MgPbZr<sub>2</sub>S<sub>6</sub> (space group Pmm2) was studied in GGA-PBEsol, where its ρ<sub>calc</sub> equals 3.717 g cm⁻³, its avg. NN distance r<sub>NN</sub> equals 2.437 angstrom, its a-axis lattice constant equals 4.321 angstrom, its lattice parameter b equals 9.963 angstrom, its c lattice constant equals 6.291 angstrom and its average nearest-neighbor distance at the 4-coordinate Mg site equals 2.419 angstrom.

WMo (space group Cmmm) (-2% biaxial strain in the (010) plane) was studied in GGA-PBE, where its near-Fermi-level density of states (DOS, window half-width ≈ 0.2 eV) equals 0.532 states/eV per atom, its avg. Fermi velocity v<sub>F</sub> equals 7.509 10⁵ m/s, its energy difference ΔE with respect to the unstrained lattice equals 20.03 meV per atom and its mean in-plane stress σ<sub>∥</sub> (positive = tensile) equals -10.52 GPa.

TiSi2-type TiGe<sub>2</sub> was studied in GGA-PBE, where its mean atomic volume equals 16.1 Å^3/atom. Experimentally, it has a volume of 15.97 Å³/atom (diffraction).

Within MACE-MPA-0 (machine-learned potential), ScGa<sub>2</sub>AlO<sub>6</sub> (space group P4/mmm) is found to have an E<sub>form</sub> of -1.70 eV atom⁻¹.

alpha-Sn (space group Fd-3m) (at 1 GPa) was studied in r2SCAN+D3(BJ), where its computed energy gap equals 0.00 eV. As measured, Sn (α, Fd-3m) at ambient pressure has a band gap of 0.0 eV (300 K).

TaRe (space group Cmmm) (under uniaxial strain of +1% in the [010] direction, other dimensions fixed) was studied in PET-OMat-S (machine-learned potential) (remark: without LO-TO splitting), where its highest optical phonon frequency at Γ equals 191 cm^-1.

SiGe (space group P3m1) (+3.6% uniaxial strain along [11-20]) was studied in SCAN, where its computed energy gap equals 0.16 eV. In the lab, Si0.5Ge0.5 (alloy, amorphous) shows an optical gap of 1.45 eV (film, hydrogenated a-Si,Ge:H, about 50 at.% Ge, glow discharge, Tauc plot).

Within GGA-PBE, ordered Na<sub>0.5</sub>Li<sub>0.5</sub>MnS<sub>2</sub> (space group Pm) (ε<sub>biax</sub> = -4.5% in the (001) plane, all other strains zero) is found to have an avg. NN distance r<sub>NN</sub> of 2.295 angstrom, a shortest Li nearest-neighbour distance of 2.377 angstrom and a maximum distance from Li to its first-shell neighbors of 2.419 angstrom.